formula	space group	case	functional	remark	result	expt.
TiPd₅Sb	No. 123	-	GGA-PBEsol	-	density of states within about 0.2 eV of the Fermi energy 0.582 states/eV per atom; shear modulus (VRH average) 55.29 GPa; VRH Young's modulus 149.3 GPa; elastic stiffness c11 214.9 GPa; elastic stiffness c12 143.4 GPa; elastic stiffness c13 138.8 GPa	-
sodium tellurate(VI)	No. 121	-	v2-sregTM	-	computed lowest direct bandgap 3.249 eV	-
Ba₅Sb₃P	No. 36	-	r²SCAN	-	volume 40 Å^3/atom	-
Cd₂Sn₂PAs₃	No. 5	-	r²SCAN	-	shear modulus (VRH average) 27.11 GPa; VRH Young's modulus 70.30 GPa; ν_VRH 0.296; aggregate compressional wave velocity VP 4.166 km s⁻¹; polycrystalline shear wave velocity 2.241 km s⁻¹; θD from the mean sound velocity 246.5 K	-
wurtzite BP	P63mc	+0.8% uniaxial strain along [11-20]	GGA-PBEsol	-	computed lowest direct bandgap 2.584 eV	BP (F-43m): smallest direct gap 4.25 eV (film, photo- and electroreflectance)
CsAgSe	No. 129	-	PET-MAD-S 1.6 (machine-learned potential)	-	shear modulus (VRH average) 11.00 GPa; VRH Young's modulus 28.42 GPa; elastic stiffness c11 40.54 GPa; elastic stiffness c12 10.16 GPa; elastic stiffness c13 17.78 GPa; elastic stiffness c33 31.78 GPa	-
CaGa₂SiN₄	No. 121	-	r²SCAN+D3(BJ)	without LO-TO splitting	highest optical phonon frequency at Γ 844 cm-1	-
GaAl₂As₂Sb	No. 44	(010) biaxial strain, ε = +1.2%	GGA-PBEsol	-	volume 25 Å^3/atom	-
CaGeI₄	No. 12	-	r²SCAN+rVV10	-	ΔHf -1.3 eV per atom	-
GaAlP2	P-4m2	-	PBEsol on HSE06 bands + SOC	-	mean mobility of electrons over crystal directions at 300 K 239.3 cm²/(V s); μe,ab (300 K) 189.8 cm²/(V s); μn (∥ c, T = 300 K) 338.2 cm²/(V s); isotropically averaged hole mobility (T = 300 K) 140.5 cm²/(V s); μh in the basal plane at 300 K 143.2 cm²/(V s); μh (∥ c, 300 K) 135.2 cm²/(V s)	-
lanthanum lutetium oxide	No. 62	+2% uniaxial strain parallel to [100]	HSE	-	computed lowest direct bandgap 6.321 eV	unstrained LaLuO3 (perovskite, Pnma): optical gap 5.6 eV
LaCuSi	P63/mmc	-1.5% uniaxial strain along [11-20]	r²SCAN	-	average lateral strain 0.442 %	-
YNi₂Ge	No. 166	-	r²SCAN	-	300 K lattice-scattering resistivity in the basal plane 11.26 μΩ cm; ρc (phonon-limited, 300 K) 37.39 μΩ cm; λ 0.426; electronic mean free path at T = 300 K 6.943 nm	-
ZnCdHg₂SeTe₃	No. 25	-	MS2	doubtful: it includes the strain energy of another functional's geometry	ΔHf -0.3 eV per atom	-
Zn3PdAg	C2/c	at 2.5 GPa	r²SCAN+D3(BJ)+SOC	-	density of states within about 0.2 eV of the Fermi energy 0.263 states/eV per atom	-
Mg3AgAl3Ge2	P-62m	-	r²SCAN	-	electrical resistivity at 300 K 24 μΩ cm	-
Ru2Rh2Co	Immm	-	GGA-PBEsol	-	density of states within about 0.2 eV of the Fermi energy 1.122 states/eV per atom; spin polarisation near the Fermi level 2.00 %; largest local spin magnetic moment μ_spin 0.828 μB	-
scandium sesquiselenide	No. 15	-	r²SCAN	-	incompressibility 55 GPa	-
rubidium bisulfide	No. 63	(001) biaxial strain, ε = -1%	r²SCAN	-	total (electronic + ionic) dielectric constant 6	-
CsKLuInCl6	R3	on the lattice of CsKScInCl6	HSE	-	computed E_gap 4.2 eV	-
ScMnAsO	No. 129	(001) biaxial strain, ε = -0.5%	r²SCAN	without LO-TO splitting	highest optical phonon frequency at Γ 522 cm-1	-
SrLa₂HfO₆	No. 146	-	HISS	-	incompressibility 117 GPa	-
Hf₄CB₃	No. 123	-	HSE	-	density of states within about 0.2 eV of the Fermi energy 0.300 states/eV per atom	-
In₂Ga₂AlSb₅	No. 119	-	HSE	-	computed lowest direct bandgap 0.721 eV; directional harmonic mean hole mass ⟨1/mh*⟩⁻¹ 0.096 m₀	-
MgZnO₂	No. 59	(100) biaxial strain, ε = +3%	GGA-PBEsol	-	min. optical phonon freq. at Γ (imag. as negative) 124.5 cm-1; mean phonon thermal conductivity κph at a temperature of 300 K 7.011 W/(m·K); average κL at 300 K (isotopically pure) 7.077 W/(m·K)	-
Hg₃Zn₂Te₅	No. 119	-	r²SCAN	-	lattice parameter along the a axis 4.509 angstrom; c lattice constant 32.04 angstrom; density ρ 6.986 g/cc; mean nearest-neighbour (NN) spacing 2.736 angstrom; minimum first-shell distance around Te 2.674 angstrom; longest Te–neighbour distance in the first coordination sphere 2.833 angstrom	-
PtB₃	No. 187	-	DFT-LDA	-	volume 9 Å^3/atom	-
GaAl2PAs2	I-4m2	-	vdW-DF3-opt1	-	directional harmonic mean hole mass ⟨1/mh*⟩⁻¹ 0.235 m₀	-
HfZrS₃Te	No. 156	-	optB88-vdW	-	incompressibility 37 GPa	-
ScCuSnS₃	No. 40	-	PET-OMat-S (machine-learned potential)	-	ΔHf -1.0 eV per atom	-
Ga₃AlN₂As₂	No. 156	-	GGA-PBEsol	-	volume 16 Å^3/atom	-
Ti₈Al₂BiSb	No. 2	-	HISS	-	computed E_gap 0.0 eV	-